K2PtCl4 (P4/mmm): theory against experiment

### Lattice constant a
| source | value | notes |
|---|---|---|
| experiment | 7.004 Å | tetragonal |
| experiment | 6.99 Å | K2PtCl4 type |
| PBEsol | 6.933 Å | calculated |
| PBE | 7.09 Å | calculated |
| r2SCAN | 7.032 Å | calculated |

### Density
| source | value | notes |
|---|---|---|
| experiment | 3.38 g/cm³ | - |
| experiment | 3.382 g/cm³ | tetragonal |
| experiment | 3.3 g/cm³ | - |
| PBEsol | 3.489 g/cm³ | calculated |
| r2SCAN+rVV10 | 3.52 g/cm³ | calculated |
| PBE | 3.18 g/cm³ | calculated |
| r2SCAN | 3.38 g/cm³ | calculated |

### Lattice constant c
| source | value | notes |
|---|---|---|
| experiment | 4.147 Å | diffraction |
| PBE | 4.232 Å | calculated |
| PBEsol | 4.109 Å | calculated |
| r2SCAN | 4.127 Å | calculated |